Calculated properties

DFT (PBE) gives a neutral Ga vacancy in tetragonal AlGaN2 (P-4m2) (simulation box of 32 atoms) (remark: doubtful: the cell, or its vacuum, may be too small for this result) a net spin moment of the cell of 1 μB and a largest spin moment on one atom of 0.322 μB.

PET-OMat-S (machine-learned potential) gives the (11-20) trigonal Ge5Si surface (P3m1) (film thickness: 8.1 Å, termination: H) a surface energy relative to the bulk and H2 molecules of 0.214 J/m².

Buckingham (force field) predicts that the (001) alpha-PbO2-type TiO2 surface (d_slab = 9.9 Å) has a surface energy of 1.9 J/m2. Measurements on TiO2 (rutile, P42/mnm) find a mean surface energy of 2.2 J/m² (anhydrous surface).

DFT (PBEsol) gives an In dopant on a Ge site in tetragonal WGeSi (I4mm) (site fraction 1/9) a density of states within about 0.4 eV of the Fermi level of 0.221 states/eV per atom.

PBE+D3 predicts that the (001) MgO surface (d_slab = 12.6 Å) has an ionization potential of 5.1 eV. In experiments on MgO (Fm-3m), the ionisation energy is 6.7 eV (MIES).

DFT-LDA predicts that the (100) surface of AlSb (I-4m2) (13.7 Å film) has a density of states within about 0.2 eV of the Fermi level of 0.407 states/eV per atom.

revPBE+D3(BJ) predicts that a (11-20) film of In2PSb (about 9 Å thick ({110} on the underlying cubic axes), with Bi for the outermost Sb) has an ionization potential of 4.5 eV.

SevenNet-l3i5 (machine-learned potential) predicts that the (11-20) surface of CoNiAs2 (P-3m1) (5.4 Å film) has a surface energy of 1.0 J/m2.

DFT-LDA gives a 2D slab of rhombohedral BVCGe (R3m) (2-layer slab) (remark: doubtful) a work function of 6.5 eV.

DFT (PBEsol) predicts that a F dopant on an O site in trigonal Mg3O2Se (P-3m1) (site fraction 1/8) (remark: doubtful: it includes the strain energy of another functional's geometry) has a substitution energy of 1.2 eV.

DFT (PBEsol) gives the (10-10) trigonal Cs2MgCdBr6 surface (P-3m1) (d_slab = 13.1 Å) a calculated band gap of 3.4 eV.

r²SCAN+D3(BJ) predicts that a 2D slab of monoclinic GeAs (2-layer slab) has a mean distance to the nearest neighbour of 2.442 Å, a height between the outermost atoms of 11.79 Å and a mean spacing of the layers of 6.799 Å.

PBEsol+D3(BJ) predicts that Na4SiGeSO5 (Cm) has an electron effective mass of 0.43 m_e.

HSE06@PBE predicts that the (010) surface of Mg2Be4P3N (Cm) (3.5 Å film) has an electron affinity of 2.6 eV.

HSE06@PBE predicts that rhombohedral SrHfCO (R3m) has a calculated band gap of 1.9 eV.

DFT (PBEsol) predicts that a Li dopant on a Mg site in tetragonal Mg2ZnO3 (I4/mmm) (doped with 10% lithium and biaxially strained by +1.6% in the (001) plane) has a lattice constant a of 3.044 Å, a lattice constant c of 12.43 Å, a mean distance from the doped site to its 6 nearest neighbours of 2.184 Å and a change in volume per atom of -0.737 %.

DFT (PBEsol) predicts that a P dopant on a Te site (3-fold site) in a sheet of Sb2SeTe2 (site fraction 1/14) has a substitution energy of 1.0 eV.

DFT (PBE) gives trigonal Sc2GaN3 (P-3m1) a calculated band gap of 0.8 eV.

DFT (PBE) predicts that the (001) surface of LuNbO4 (P21) (16.0 Å film) has a mean distance to the nearest neighbour of 2.012 Å, a distance between the film's outermost nuclei of 14.94 Å and a shortest distance between two atoms of 1.903 Å.

r2SCAN meta-GGA gives tetragonal SnBi (I-4m2) a density of states within about 0.2 eV of the Fermi level of 0.516 states/eV per atom and a mean Fermi velocity of 10.99 10⁵ m/s.

PET-OMat-S (machine-learned potential) gives a neutral P antisite on the As site in tetragonal Ga3P2As (P-4m2) (24-atom cell, chemical potentials of the pure elements) a formation energy of -0.2 eV.

HSE06@PBE predicts that the (100) monoclinic Ge4Si surface (C2/m) (film thickness: 11.5 Å, termination: H) has an electron affinity of 3.3 eV.

RPBE gives cubic Si4Ge3C (P-43m) (remark: doubtful: it includes the strain energy of another functional's geometry) an energy of mixing from SiC and SiGe in the F-43m structure of 272.1 meV/atom.

r2SCAN meta-GGA gives a sheet of WSSe (P-3m1) (2 layers) a calculated band gap of 1.3 eV. In experiments on WSSe (P3m1), the optical gap is 1.84 eV (film, 1 layer, photoluminescence band centre).

r2SCAN meta-GGA predicts that the (100) orthorhombic Hf2Al3 surface (Fdd2) (d_slab = 9.5 Å) has a density of states within about 0.2 eV of the Fermi level of 0.644 states/eV per atom.

DFT (PBE) gives rhombohedral SnO2 (R32) a density of 3.113 g/cm³, a mean distance to the nearest neighbour of 1.954 Å, a lattice constant a of 9.489 Å, a lattice constant c of 9.279 Å and a mean distance from Sn to its 4 nearest neighbours of 1.957 Å. As measured, SnO2 (cassiterite, P42/mnm) has a density of 6.99 g/cm³ (pure material).

AM05 gives tetragonal Ga3SbS4 (I4/mmm) a density of states within about 0.4 eV of the Fermi level of 0.371 states/eV per atom.

DFT (PBEsol) predicts that a slab cut parallel to the (0001) plane of Al (about 12 Å thick, with cobalt in place of the outermost aluminum) (remark: doubtful) has a density of states within about 0.2 eV of the Fermi level of 0.896 states/eV per atom.

DFT (PBEsol) predicts that the (10-10) surface of C14 TaCo2 (P63/mmc) (8.1 Å film) has a work function of 4.4 eV.

DFT (PBE) gives the (11-20) trigonal In2AlSb3 surface (P3m1) (d_slab = 9.1 Å) an ionization potential of 4.5 eV.

DFT-LDA predicts that neutral Cu at an interstitial site in tetragonal Si5C (I-4m2) (simulation box of 30 atoms) has a density of states within about 0.4 eV of the Fermi level of 0.155 states/eV per atom.

r²SCAN+D3(BJ) gives the (11-20) rhombohedral BaCu2Ga surface (R-3m) (d_slab = 4.3 Å) (remark: doubtful: it includes the strain energy of another functional's geometry) a surface energy of 1.0 J/m2.